Computed values

* W4S7Te [Cm], -1.6% uniaxial strain along [100]: PBE+D3(BJ) volume per atom 18 Å3/atom
* tetragonal NaBiS2 (sodium bismuth sulfide) [I4_1/amd, tetragonal], (001) in-plane biaxial strain of +3%: r2SCAN directional harmonic mean hole mass ⟨1/m_h*⟩⁻¹ 0.219 mₑ, E_strained − E_unstrained 19.23 meV atom⁻¹, average in-plane normal stress (+ tensile, − compressive) 4.185 GPa
* In2NCl, sheet: HSE06@PBE computed VBM–CBM gap 1.7 eV
* orthorhombic SrPbZr2S6 (strontium lead zirconium sulfide) [Pmm2, orthorhombic]: PBEsol m_e* 0.34 mₑ
* tetragonal TaNbN (tantalum niobium nitride) [P4/nmm, tetragonal]: PBE a 3.149 angstrom, unit-cell parameter c 8.012 angstrom, ρ_calc 12.03 g/cm3, mean nearest-neighbour distance 2.229 angstrom
* trigonal SiC [P3m1, trigonal], under 4.5 GPa: PBE volume per atom 10 Å3/atom [expt.: SiC (24-layer polytype, R3m) at ambient pressure: volume = 10.37 Å³/atom (diffraction)]
* trigonal InGaP2 (indium gallium phosphide) [P3m1, trigonal], (0001) in-plane biaxial strain of +1.5%: PET-OMat-S+D3(BJ) (machine-learned potential) volume per atom 23 Å3/atom
* monoclinic MgHgAs2O7 [C2, monoclinic]: PBEsol average Hg-site bond length (6 nearest neighbors) 2.330 angstrom
* orthorhombic TaSi2 (tantalum silicide) [Fddd, orthorhombic]: PBE volume per atom 15 Å3/atom [expt.: TaSi2 (P6422): volume = 14.47 Å³/atom (diffraction)]
* Ga2PAs [P-4m2], +1% biaxial strain in the (100) plane: PBE directional harmonic mean hole mass ⟨1/m_h*⟩⁻¹ 0.100 mₑ, E_strained − E_unstrained 2.078 meV atom⁻¹, average in-plane normal stress (+ tensile, − compressive) 1.500 GPa
* orthorhombic intermetallic TiWAl2 [Pmmm, orthorhombic]: PET-OMat-S (machine-learned potential) volume per atom 16 Å3/atom
* rhombohedral Sb2Se2Te [R-3m, rhombohedral], -0.5% uniaxial strain parallel to [1-100]: HSE06@PBE computed smallest valence-to-conduction band gap at the same k-point 0.442 eV
* Cd6S5Se [P3m1], -0.8% biaxial strain in the (10-10) plane: PBEsol computed VBM–CBM gap 0.7 eV
* trigonal Pt2O (platinum oxide) [P-3m1, trigonal]: RPBE average v_F 2.798 10⁵ m/s
* trigonal LuF3 (lutetium fluoride) [P-3m1, trigonal], (0001) in-plane biaxial strain of +1.2%: PET-MAD-S 1.6 (machine-learned potential) volume per atom 14 Å3/atom
* cubic Ag3PO4: SevenNet-l3i5 (machine-learned potential) formation energy per atom -1.1 eV/atom [expt.: formation enthalpy = -990 kJ/mol, or -1.28 eV/atom (cubic, 298 K)]
* hexagonal TaRuN2 (tantalum ruthenium nitride) [P-6, hexagonal], under 6 GPa: LDA D(E) averaged from about 0.4 eV below to about 0.4 eV above E_F 0.640 states/eV per atom
* trigonal Ge2In2O5 [P-3m1, trigonal]: rVV10 lowest zone-centre optic mode frequency (negative when imaginary) -183.5 cm⁻¹
* trigonal SnSi3 (tin silicide) [P3m1, trigonal], (0001) in-plane biaxial strain of +0.8%: PET-OMAD-S (machine-learned potential) E_strained − E_unstrained 1.345 meV atom⁻¹, average in-plane normal stress (+ tensile, − compressive) 1.160 GPa
* Sc2Ge2Te5 [P-3m1]: LDA lowest zone-centre optic mode frequency (negative when imaginary) 38.68 cm⁻¹
* ferroelectric orthorhombic HfO2, (001) in-plane biaxial strain of -1%: PBEsol a 5.153 angstrom, cell parameter along the b axis 4.948 angstrom, unit-cell parameter c 5.055 angstrom, ρ_calc 10.85 g/cm3, mean nearest-neighbour distance 2.046 angstrom, shortest Hf nearest-neighbour distance 2.016 angstrom [expt.: unstrained HfO2 (tetragonal, P42/nmc): density = 10 g/cm³ (high-temperature form)]
* RuCoGaAl [P4mm]: PBE volume per atom 13 Å3/atom
* tetragonal intermetallic Fe6CoPtNi2 [P4mm, tetragonal]: MACE-MPA-0 (machine-learned potential) volume per atom 12 Å3/atom
* Zn6S2SeTe3 [Cm]: PBEsol formation energy per atom -0.5 eV/atom
* monoclinic ZrTi3Si4 (zirconium titanium silicide) [Pm, monoclinic]: PBE D(E) averaged from about 0.2 eV below to about 0.2 eV above E_F 0.311 states/eV per atom
* rhombohedral Pb2ZrHfO6 (lead zirconium hafnium oxide) [R3m, rhombohedral], +1.6% uniaxial strain parallel to [0001]: r2SCAN a 5.846 angstrom, unit-cell parameter c 14.81 angstrom, ρ_calc 8.868 g/cm3, mean nearest-neighbour distance 2.112 angstrom, average Poisson strain -0.371 %
* cubic CaV2O6 (calcium vanadium oxide) [Fm-3m, cubic]: SevenNet-0 (machine-learned potential) polycrystalline longitudinal sound velocity 9.087 km s⁻¹, transverse sound velocity v_t of the polycrystalline aggregate 4.917 km s⁻¹, Debye temperature from elastic constants 717.5 K
* HfNbGe4 [F222], -3% biaxial strain in the (001) plane: PBE volume per atom 16 Å3/atom
* rhombohedral WNbC2 (tungsten niobium carbide) [R-3m, rhombohedral]: rev-vdW-DF2 D(E) averaged from about 0.2 eV below to about 0.2 eV above E_F 0.427 states/eV per atom, average v_F 6.837 10⁵ m/s
* monoclinic ScGa2In3N6 (scandium gallium indium nitride) [C2/m, monoclinic], +2% uniaxial strain parallel to [001]: MACE-MPA-0 (machine-learned potential) volume per atom 12 Å3/atom
* tetragonal GaPO4 [I-4, tetragonal]: HSE06@PBE computed VBM–CBM gap 6.8 eV [expt.: GaPO4 (P3121): band gap = 7.1 eV]
* Co2SiO4 [Fd-3m]: PET-OMat-S (machine-learned potential) volume per atom 10 Å3/atom [expt.: Co2SiO4 (Pnma): volume = 10.56 Å³/atom (diffraction)]